Computed values

Within r²SCAN, RbMgCuTe2 in I-4m2 (+2% uniaxial strain along [110]) is found to have a V/N of 30 Å3/atom.

rock-salt NpP was studied in r2SCAN-L, where its V/N equals 23 Å3/atom.

Within BEEF-vdW, TaNi₆Cd in #123 (biaxial ε_∥ = -1%, (001) plane) is found to have a V/N of 13 Å3/atom.

Within PET-OMAD-S (machine-learned potential), Na₆AsPS₈ in #6 (+2% [001] uniaxial strain) is found to have a V/N of 26 Å3/atom.

Na₂O in #227 (biaxial ε_∥ = -2%, (111) plane) was studied in PET-OMAD-S+D3(BJ) (machine-learned potential), where its V/N equals 39 Å3/atom. In the lab, unstrained Na2O (Fm-3m) shows a volume of 14.25 Å³/atom (diffraction).

Within r²SCAN, PdNiSn₂ in #11 (pressure: 6 GPa) is found to have a V/N of 17 Å3/atom.

Zn₂Si₂P₃Bi in #5 was studied in r²SCAN, where its V/N equals 21 Å3/atom.

Within PBEsol, Ti₃Al₇ in #12 (biaxial ε_∥ = -2.4%, (001) plane) is found to have a V/N of 15 Å3/atom.

Fe₂B in #140 (biaxial ε_∥ = +2.4%, (001) plane) was studied in SevenNet-0 (machine-learned potential), where its V/N equals 9 Å3/atom. When unstrained Fe2B (I4/mcm) is measured, the volume is 9.24 Å³/atom (diffraction).

Within PBEsol, MoAu₃Te₄ in #215 is found to have a V/N of 28 Å3/atom.

V₂NiRh in #63 (+2% [100] uniaxial strain) was studied in PBEsol, where its V/N equals 12 Å3/atom.

Within PBEsol, wurtz-stannite Cu₂CdSiS₄ (biaxial ε_∥ = +1.5%, (010) plane) is found to have a V/N of 19 Å3/atom. When unstrained Cu2CdSiS4 (Pmn21) is measured, the volume is 19.24 Å³/atom (diffraction).

Within HISS, CaIrO₃ in #182 (biaxial ε_∥ = +1%, (0001) plane) is found to have a V/N of 14 Å3/atom. As measured, unstrained CaIrO3 (Cmcm) has a volume of 11.34 Å³/atom (diffraction).

BeK₂F₄ in #121 was studied in PBEsol, where its V/N equals 18 Å3/atom. Measurements on BeK2F4 (Pnma) find a volume of 14.41 Å³/atom (diffraction).

Within PET-OMat-S (machine-learned potential), TiTaNi₅Pt in #25 is found to have a V/N of 13 Å3/atom.

Mn₂Se₃ in #11 was studied in r²SCAN, where its V/N equals 21 Å3/atom.

Within r2SCAN+D3(BJ)+SOC, A15 V₃Pd (+0.5% [111] uniaxial strain) is found to have a V/N of 13 Å3/atom. In the lab, unstrained V3Pd (Pm-3n) shows a volume of 14.07 Å³/atom (diffraction).

rock-salt SnTe in Fm-3m (+1% uniaxial strain along [111]) was studied in PBEsol, where its V/N equals 31 Å3/atom. In the lab, unstrained SnTe (Fm-3m) shows a volume of 31.11 Å³/atom (diffraction).

CdSe in #225 (-0.75% [001] uniaxial strain) was studied in AM05, where its V/N equals 22 Å3/atom. As measured, unstrained CdSe (P63mc) has a volume of 28.05 Å³/atom (diffraction).

CdZn2SSe2 in Imm2 was studied in MACE-MPA-0 (machine-learned potential), where its V/N equals 24 Å3/atom.

Within r²SCAN, HfAu₈ in #139 is found to have a V/N of 18 Å3/atom.

BaAgCuPb₂ in #129 was studied in PET-MAD-S 1.6 (machine-learned potential), where its V/N equals 27 Å3/atom.

Within PBEsol, La₂NiGaO₆ in #12 (antiferromagnetic order between adjacent (010) planes) is found to have a V/N of 11 Å3/atom.

TiVO4 in P212121 was studied in r²SCAN, where its V/N equals 10 Å3/atom.

Within MACE-MPA-0 (machine-learned potential), HfCoNiSi2 in Cccm (+1.2% biaxial strain in the (001) plane) is found to have a V/N of 14 Å3/atom.

Hf₅Cr in #65 was studied in r²SCAN, where its V/N equals 20 Å3/atom.

wolframite-type NiWO₄ (+1.5% [010] uniaxial strain) was studied in r²SCAN, where its V/N equals 11 Å3/atom. Experiment gives unstrained NiWO4 (P2/c) a volume of 10.65 Å³/atom (diffraction).

C₅H₇N₁₁O₆ in #2 (pressure: 2 GPa) was studied in rVV10, where its V/N equals 9 Å3/atom. Measurements on C5H7N11O6 (P-1) at ambient pressure find a volume of 9.97 Å³/atom (150 K, diffraction).

Ga₂Al₃NP₄ in #160 was studied in PET-MAD-S 1.6 (machine-learned potential), where its V/N equals 18 Å3/atom.

Within SCAN, Cd₂PbSe₂Te in #156 is found to have a V/N of 33 Å3/atom.

Si3Ge5 in R3m (+3% biaxial strain in the (0001) plane) was studied in MACE-MPA-0 (machine-learned potential), where its V/N equals 23 Å3/atom.

AgCu3Al3 in I4mm was studied in HSE06, where its V/N equals 14 Å3/atom.